{"compound": "alpha-titanium", "system": "neutral single vacancy, biaxially strained by +2.4% in the (0001) plane, cell of 36 atoms", "method": "GGA-PBE", "N(E) within ~0.4 eV of EF [states/eV per atom]": 1.324}
{"compound": "CsKY2Cd2N4", "space_group": "No. 121", "method": "GGA-PBEsol", "bulk elastic modulus [GPa]": 43}
{"compound": "Nb2Mo2S5Se3", "space_group": "No. 156", "system": "antimony at the selenium position (site 3 of 3), doped with 16.7% antimony", "method": "PBE+D3(BJ)", "unit-cell edge length a [Å]": 3.243, "cell length c [Å]": 24.91, "average bond length at the dopant site (3 nearest neighbors) [Å]": 2.995, "relative variation of the volume per atom [%]": 0.406}
{"compound": "C15b MgCu4Sn", "system": "neutral copper vacancy, vs. pure elements, 24 atoms/cell", "method": "PET-MAD-S 1.6 (machine-learned potential)", "formation energy E_f [eV]": 0.94}
{"compound": "betaII-trilithium vanadate", "method": "GGA-PBEsol", "unit-cell edge length a [Å]": 6.294, "cell parameter along the b axis [Å]": 5.423, "cell length c [Å]": 4.923, "D_calc [g/cm3]": 2.683, "avg. NN distance rNN [Å]": 1.805, "mean nearest-neighbour (NN) distance of vanadium for a coordination number of 4 [Å]": 1.718, "observed": "a = 6.336, b = 5.456, c = 4.96 Å (powder X-ray diffraction, on the paper's own axes)"}
{"compound": "orthorhombic platinum monosilicide", "system": "(100) facet, d_slab = 8.5 Å", "method": "GGA-PBE", "N(E) within ~0.2 eV of EF [states/eV per atom]": 0.354}
{"compound": "Bi2Se", "space_group": "P-3m1", "system": "neutral Bi vacancy (site 2 of 4), 36-atom cell, Se-rich", "method": "MACE-MPA-0 (machine-learned potential)", "formation energy E_f [eV]": 1.30}
{"compound": "YSc4N5", "space_group": "C2/m", "method": "GGA-PBE", "remark": "doubtful: it includes the strain energy of another functional's geometry", "heat of formation [eV atom⁻¹]": -1.84}
{"compound": "V2NbN3", "space_group": "No. 187", "system": "neutral nitrogen vacancy (next to 3 Nb and 3 V), vs. pure elements, 24 atoms/cell", "method": "MACE-MPA-0 (machine-learned potential)", "formation energy E_f [eV]": 2.36}
{"compound": "Pd2LiBi", "space_group": "No. 225", "method": "GGA-PBE", "N(E) within ~0.2 eV of EF [states/eV per atom]": 0.425, "Fermi-surface average of vF [10⁵ m/s]": 7.059}
{"compound": "TaMoSe3Te", "space_group": "No. 156", "system": "neutral interstitial molybdenum, 24-atom simulation cell", "method": "r2SCAN+rVV10", "N(E) within ~0.4 eV of EF [states/eV per atom]": 0.447}
{"compound": "copper chromium disulfide", "space_group": "No. 160", "system": "tellurium at the sulfur position (4-fold site), substituted fraction x = 1/14", "method": "GGA-PBEsol", "total spin magnetic moment of the cell [μ_B]": 21, "maximum local spin moment [μ_B]": 2.836}
{"compound": "TaMn2", "space_group": "P63/mmc", "system": "(10-10) surface, 12.3 Å film", "method": "GGA-PBEsol", "remark": "doubtful", "theoretical VBM–CBM gap [eV]": 0.00}
{"compound": "Sb2TeSe2", "system": "2D sheet", "method": "PBE+D3", "remark": "doubtful: the cell and its end members may not have kept one structure", "ΔE_mix vs. isostructural 2D Sb2Se3 and 2D Sb2Te3 [meV atom⁻¹]": -0.703}
{"compound": "LiBaGaP2", "space_group": "I-4m2", "system": "(100) surface, 7.9 Å film", "method": "GGA-PBEsol", "IP [eV]": 3.81}
{"compound": "KNa", "space_group": "No. 221", "method": "GGA-PBEsol", "bulk elastic modulus [GPa]": 5}